First-principles data

Q: What does hybrid DFT (HSE06) give for the AuPdScZn (110) surface (F-43m, cubic) (film 13.5 angstroms in thickness) (remark: doubtful: it includes the strain energy of another functional's geometry)?
A: The surface energy per unit area is 1.2 J m-2.

Task: estimate the PBEsol+DMFT result for BaNbO<sub>6</sub>Rh (P312, trigonal).
Answer: theoretical E<sub>g</sub> 0.0 eV

Task: estimate the hybrid DFT (HSE06) result for the (101) surface of Au4Al (I4/m) (11.6 Å film).
Answer: density of electronic states g(E) within roughly 0.2 eV on either side of the Fermi level 0.253 states/eV per atom

Q: What does DFT (LDA) give for Cl<sub>4</sub>CuSr (I4/mcm, tetragonal)?
A: The net spin moment is 0.1 Bohr magnetons per atom.

As measured, NpRh3 (Pm-3m) has a volume of 16.41 Å³/atom (diffraction).
Q: What does hybrid DFT (HSE06) give for NpRh<sub>3</sub> (R-3m, rhombohedral) (remark: doubtful)?
A: The mean atomic volume is 16 Å³/atom.

Task: estimate the r²SCAN+D3(BJ)-ATM result for the (001) surface of NbSn2 (I4/mmm) (4.6 Å film).
Answer: surface energy per unit area 1.2 J m-2

Q: What does DFT (r2SCAN) give for the Ba<sub>2</sub>GeO<sub>2</sub>Te<sub>2</sub> (010) surface (P2<sub>1</sub>/m, monoclinic) (film 9.6 angstroms in thickness)?
A: The E<sub>vac</sub> − E<sub>VBM</sub> is 5.1 eV.

Q: What does DFT (r2SCAN) give for substitutional Zr on the Sc site (ZrSc) in Pt<sub>3</sub>RhSc<sub>3</sub> (R-3, rhombohedral) (x_Zr = 8.33%)?
A: The density of electronic states g(E) within roughly 0.4 eV on either side of the Fermi level is 0.475 states/eV per atom.

Task: estimate the DFT (PBEsol) result for CdGa<sub>2</sub>GeN<sub>4</sub> (I-42m, tetragonal).
Answer: C<sub>33</sub> 225.9 GPa, C<sub>44</sub> 125.6 GPa, maximum phonon frequency at Γ (simulation cell) 707.7 cm⁻¹, Poisson's ratio from the Hill-averaged bulk and shear moduli 0.285, longitudinal wave velocity of the polycrystalline aggregate 6.688 km s⁻¹ and isotropic aggregate V<sub>S</sub> 3.669 km s⁻¹

Task: estimate the HISS+SOC result for the half-Heusler AsIrTi (110) surface (film 10.4 angstroms in thickness) (remark: doubtful: it includes the strain energy of another functional's geometry).
Answer: surface energy per unit area 2.0 J m-2

Task: estimate the DFT (LDA) result for the AgPd<sub>2</sub>Sb (110) surface (Fm-3m, cubic) (film 6.8 angstroms in thickness) (remark: doubtful).
Answer: density of electronic states g(E) within roughly 0.2 eV on either side of the Fermi level 0.504 states/eV per atom

Task: estimate the hybrid DFT (HSE06) result for AlGa<sub>3</sub>N<sub>3</sub>P (Pm, monoclinic).
Answer: theoretical widest gap in the density of states around E<sub>F</sub> 0.786 eV and theoretical energy of the lowest unoccupied state relative to the highest occupied state 0.786 eV

Task: estimate the DFT (LDA) result for a two-dimensional (2D) nanosheet of MgTe (R-3m, rhombohedral) (1-layer slab).
Answer: E<sub>vac</sub> − E<sub>VBM</sub> 6.2 eV

Q: What does r²SCAN+rVV10 give for a neutral S vacancy (VS) (site 1 of 2) in Mo<sub>3</sub>NbS<sub>2</sub>Se<sub>6</sub> (P3m1, trigonal) (36-site supercell, all Δμ = 0 relative to the elemental phases)?
A: The E<sub>f</sub> is 3.6 eV.

Task: estimate the hybrid DFT (HSE06) result for neutral antisite W on the Zr sublattice (WZr) in C<sub>5</sub>Ti<sub>3</sub>WZr (R3m, rhombohedral) (40-site supercell, all Δμ = 0 relative to the elemental phases) (remark: doubtful: it includes the strain energy of another functional's geometry).
Answer: E<sub>f</sub> 1.7 eV

Task: estimate the PET-OMat-S (machine-learned potential) result for Hf3IrAl3Si2 (P-62m) (remark: without LO-TO splitting).
Answer: highest optical phonon frequency at Γ 369 cm⁻¹

Task: estimate the DFT (r2SCAN) result for the Ni<sub>3</sub>Rh (0001) surface (P6<sub>3</sub>/mmc, hexagonal) (film 8.2 angstroms in thickness).
Answer: vacuum work function 5.0 eV

Q: What does DFT (LDA) give for the ordered Hg<sub>0.2</sub>Zn<sub>0.8</sub>Te (100) surface (Imm2, orthorhombic) (film 6.5 angstroms in thickness)?
A: The E<sub>vac</sub> − E<sub>CBM</sub> is 3.6 eV.

Task: estimate the DFT (PBEsol) result for substitutional Pt on the Au site (PtAu) in Au<sub>2</sub>GaSr (P6<sub>3</sub>/mmc, hexagonal) (1 of 16 replaced).
Answer: energy of substitution -0.5 eV

Task: estimate the DFT (r2SCAN) result for substitutional Ag on the Al site (AgAl) (next to 8 Al and 4 Ti) in r-Al<sub>2</sub>Ti (1 of 16 replaced).
Answer: density of electronic states g(E) within roughly 0.4 eV on either side of the Fermi level 0.432 states/eV per atom

In the lab, Li2O (Fm-3m) shows an optical gap of 6.6 eV (optical absorption).
Task: estimate the PBE0 result for alpha-Li<sub>2</sub>O.
Answer: theoretical widest gap in the density of states around E<sub>F</sub> 7.369 eV and theoretical energy of the lowest unoccupied state relative to the highest occupied state 7.369 eV

Task: estimate the rVV10 result for a two-dimensional (2D) nanosheet of MoNbS<sub>6</sub>V (Cm, monoclinic) (1-layer slab).
Answer: E<sub>form</sub> -0.9 eV atom⁻¹

Q: What does HSEsol give for a two-dimensional (2D) nanosheet of HfS<sub>6</sub>SnV (Cm, monoclinic) (1-layer slab)?
A: The highest spin magnetic moment among all atomic sites is 1.095 Bohr magnetons.

Q: What does WC give for the (100) surface of ZrCoGe (P4/nmm) (9.5 Å film)?
A: The vacuum work function is 3.5 eV.